HgPbF₆ [R3̄, no. 148]
functional: vdW-DF2
remark: without LO-TO splitting
maximum zone-center phonon frequency (no LO-TO splitting): 446 cm⁻¹

RbHS [P2₁/m, no. 11], (010) biaxial strain, ε = -1.5%
functional: PBEsol
remark: without LO-TO splitting
maximum zone-center phonon frequency (no LO-TO splitting): 2564 cm⁻¹

PoCl [C2/m, no. 12], (001) biaxial strain, ε = +1.5%
functional: HSE06+D3(BJ)
remark: without LO-TO splitting
maximum zone-center phonon frequency (no LO-TO splitting): 266 cm⁻¹

IrPd₃ [Pm3̄m, no. 221]
functional: PBEsol
remark: without LO-TO splitting
maximum zone-center phonon frequency (no LO-TO splitting): 233 cm⁻¹

zinc blende BeTe, uniaxially strained by -2.25% along [110]
functional: GFN1-xTB (tight binding)
remark: without LO-TO splitting
maximum zone-center phonon frequency (no LO-TO splitting): 642 cm⁻¹
measured: BeTe (F-43m): highest zone-centre phonon = 461 cm⁻¹ (film, Raman scattering)

TaRuCo [P6₃/mmc, no. 194], uniaxially strained by +1.5% along [0001]
functional: HSE06
remark: without LO-TO splitting
maximum zone-center phonon frequency (no LO-TO splitting): 271 cm⁻¹

V2Sn [I4/mmm], +2% biaxial strain in the (100) plane, other dimensions held
functional: r2SCAN
remark: without LO-TO splitting
maximum zone-center phonon frequency (no LO-TO splitting): 270 cm⁻¹

BaMgCO₃F₂ [P6₃/m, no. 176]
functional: r2SCAN
remark: without LO-TO splitting
maximum zone-center phonon frequency (no LO-TO splitting): 1477 cm⁻¹

KAgF₂ [R3̄m, no. 166]
functional: r2SCAN
remark: without LO-TO splitting
maximum zone-center phonon frequency (no LO-TO splitting): 475 cm⁻¹

In₃BP₄ [R3m, no. 160]
functional: GFN1-xTB (tight binding)
remark: without LO-TO splitting
maximum zone-center phonon frequency (no LO-TO splitting): 644 cm⁻¹

InGa₂AlSb₄ [I4̄, no. 82]
functional: PET-OMat-S (machine-learned potential)
remark: without LO-TO splitting
maximum zone-center phonon frequency (no LO-TO splitting): 287 cm⁻¹

La₂CuAl₃ [Cm, no. 8]
functional: HSE06
remark: without LO-TO splitting
maximum zone-center phonon frequency (no LO-TO splitting): 314 cm⁻¹

BaZrPb₂O₆ [P4mm, no. 99]
functional: PBEsol0
remark: without LO-TO splitting
maximum zone-center phonon frequency (no LO-TO splitting): 727 cm⁻¹

Co₄ZrTaSi₄ [Cmmm, no. 65]
functional: r2SCAN
remark: without LO-TO splitting
maximum zone-center phonon frequency (no LO-TO splitting): 549 cm⁻¹

CdSe [Fm3̄m, no. 225], at 2 gigapascals
functional: vdW-DF3-opt1
remark: without LO-TO splitting
maximum zone-center phonon frequency (no LO-TO splitting): 110 cm⁻¹
measured: CdSe (P63mc) at ambient pressure: zone-centre TO phonon = 5.13 THz

Sn₂Se₃ [P3̄m1, no. 164]
functional: r2SCAN+rVV10
remark: without LO-TO splitting
maximum zone-center phonon frequency (no LO-TO splitting): 213 cm⁻¹

CaSn₂Se₃ [P3̄m1, no. 164]
functional: PBEsol
remark: without LO-TO splitting
maximum zone-center phonon frequency (no LO-TO splitting): 207 cm⁻¹

CdHgS2 [Pmc21]
functional: PBEsol
remark: without LO-TO splitting
maximum zone-center phonon frequency (no LO-TO splitting): 292 cm⁻¹

CaAg₂GeS₄ [I222, no. 23]
functional: PET-OMat-S (machine-learned potential)
remark: without LO-TO splitting
maximum zone-center phonon frequency (no LO-TO splitting): 360 cm⁻¹

W₂Ru₂CN [Imm2, no. 44]
functional: PET-OMAD-S (machine-learned potential)
remark: without LO-TO splitting
maximum zone-center phonon frequency (no LO-TO splitting): 666 cm⁻¹

Ti₂Ni₂GeSi [R3m, no. 160], in the Ti₂Pt₂GeSi lattice
functional: PBEsol
remark: without LO-TO splitting
maximum zone-center phonon frequency (no LO-TO splitting): 274 cm⁻¹

Bi₂OS₂ [P4/nmm, no. 129], (001) biaxial strain, ε = +3%
functional: PET-MAD-S 1.6+D3(BJ) (machine-learned potential)
remark: without LO-TO splitting
maximum zone-center phonon frequency (no LO-TO splitting): 455 cm⁻¹

Hf₂NbCN [R3m, no. 160]
functional: PBEsol
remark: without LO-TO splitting
maximum zone-center phonon frequency (no LO-TO splitting): 598 cm⁻¹

K₄OI₂ [I4/mmm, no. 139]
functional: r2SCAN
remark: without LO-TO splitting
maximum zone-center phonon frequency (no LO-TO splitting): 289 cm⁻¹